Crystal; Space group; System; Method; Remark; Result; experiment
HfCoNiSi2; I-4m2; (100) surface, 5.5 Å film; PBEsol; -; mean density of states in a window of roughly ±0.2 eV centred on EF 0.969 states/eV per atom; -
A15 Nb3Ga; -; cadmium replacing gallium, 25% Cd; r2SCAN; -; mean density of states in a window of roughly ±0.4 eV centred on EF 1.158 states/eV per atom; -
ordered GaTe0.5Se0.5; -; two-dimensional crystal; LDA; doubtful; CBM depth below vacuum 3.91 eV; -
GeSb2Te4; R3m, No. 160; two-dimensional crystal, 1 layer; r2SCAN; doubtful; CBM depth below vacuum 4.72 eV; -
NiAl; -; thin (110)-oriented layer, about 8 Å thick, with Pt for the outermost Al; PBEsol; -; "average nearest-neighbor distance ⟨dNN⟩ 2.454 Å; thickness d from the bottommost to the topmost atom 6.423 Å; shortest interatomic distance between a substituted site and the remainder of the film 2.493 Å"; -
W3Mo; Cmmm; (010) surface, 8.9 Å film; PBEsol; -; "average nearest-neighbor distance ⟨dNN⟩ 2.663 Å; z_max − z_min of the slab's atomic positions 6.556 Å; minimum nearest-neighbour distance 2.652 Å"; -
PbSnSe2Te; R3m; Sb substituting for Te, 1 in 7; optB88-vdW; -; mean density of states in a window of roughly ±0.4 eV centred on EF 0.468 states/eV per atom; -
InAlPAs; P3m1; (11-20) surface, 8.1 Å film; PBE+D3; -; calculated band-gap energy 1.49 eV; -
Sn6Ge8Si5C; Pm, No. 6; -; PBEsol; -; "mean separation ⟨d⟩ between silicon and its 4 closest neighbors 2.522 Å; mean separation ⟨d⟩ between carbon and its 4 closest neighbors 2.294 Å"; -
Si2CGe; P3m1, No. 156; neutral silicon vacancy (next to 3 C), 32-atom cell; PBE; -; "average nearest-neighbor outward relaxation at the defect site 0.066 Å; greatest distance moved by any host atom 1.957 Å"; -
hexagonal diamond Si; P63/mmc, No. 194; -; GFN1-xTB (tight binding); -; atomic volume 22.0 Å3/atom; Si (Fd-3m): volume 20.02 Å³/atom (300 K, diffraction)
ordered Ge0.5Si2.5N4; R-3m, No. 166; neutral silicon vacancy (4-fold site), 28-atom cell, from the pure elements; PBE; doubtful: it includes the strain energy of another functional's geometry; defect formation energy 9.75 eV; -